Benchmark for C6H8N10O10 (P-1)

Volume: calculated: rVV10 9.956 Å³/atom; PET-OMAD-S+D3(BJ) (machine-learned potential) 9.918 Å³/atom; HSE06+D3 10.08 Å³/atom; r²SCAN+D3(BJ) 9.848 Å³/atom; r²SCAN+rVV10 9.66 Å³/atom | measured: 10.11 Å³/atom (173 K, diffraction)